K₃Cu₃Sb₂ in R3̄m, no. 166, temperature: 300, doping: 20 by r2SCAN's bands with HSE06's correction to the gap (with spin-orbit coupling) => calculated bandgap including spin-orbit coupling (negative if the bands overlap) 1.81 eV
Cs₂TlGaCl₆ in Fm3̄m, no. 225 by r2SCAN+rVV10 => E_form -1.79 eV/atom
AgPb₂Br₅ in C2/c, no. 15 by GGA-PBE => mean atomic volume 30.9 Å3/atom; vs experimental value: volume = 29.22 Å³/atom (diffraction)
Y₂CI₂ in P3̄m1, no. 164 by r2SCAN+rVV10 => E_form -1.21 eV/atom
SmPdSn in P6̄2m, no. 189 by GGA-PBE => E_form -0.92 eV/atom
Li₄CoFe₃O₈ in P4̄m2, no. 115 by r2SCAN+U => mean atomic volume 8.8 Å3/atom
GeVO₃ in R3c, no. 161 by r2SCAN+U => crystallographic density Dx 5.65 g cm⁻³, N(EF) 0.248 per eV per atom
Ta₃Co in Fm3̄m, no. 225 by GGA-PBE => E_form 0.01 eV/atom